Measurements on CsErZnSe3 (Cmcm) find a = 4.117, b = 15.816, c = 10.857 Å (153 K, diffraction, on the paper's own axes).
Q: What does r2SCAN0 give for CsErZnSe3 (Cmcm)?
A: The unit cell dimension a is 4.120 Å, the cell parameter along the b axis is 16.046 Å and the c is 10.871 Å.

Q: What does BEEF-vdW give for monoclinic Ga4SnS7 (Pc)?
A: The formation energy per atom is -0.68 eV/atom.

Experimentally, RbCu2VS4 (Ama2) has a band gap of 1.45 eV (optical measurement).
Q: What does HSE06 hybrid DFT give for orthorhombic RbCu2VS4 (Ama2) (r2SCAN-optimized structure)?
A: The calculated bandgap energy is 2.15 eV.

Experimentally, Be4B (P4/nmm) has a bulk modulus of 123 GPa (298 K, adiabatic).
Q: What does optB88-vdW give for tetragonal tetraberyllium boride (P4/nmm)?
A: The bulk modulus is 139 GPa.

In the lab, Ca3Al2Si3O12 (Ia-3d) shows a C44 of 102.9 GPa (grossular garnet, single crystal, 300 K).
Task: estimate the PBE0 result for Ca3Al2Si3O12 (Ia-3d).
Answer: elastic modulus C33 319 GPa, elastic modulus C44 103 GPa and elastic modulus C66 103 GPa

Q: What does HSE06 hybrid DFT give for pyrochlore lanthanum hafnate (Fd-3m) (remark: the highest polar mode's)?
A: The ωTO(Γ) is 499 cm^-1.

Q: What does r2SCAN meta-GGA give for cubic tricobalt tetroxide (Fd-3m) (remark: in its own antiferromagnetic order)?
A: The net magnetic moment μ is 0.00 μB/atom.

Q: What does rVV10 give for Li2WO3(TeO3) (P21/c)?
A: The calculated Eg^dir is 3.43 eV.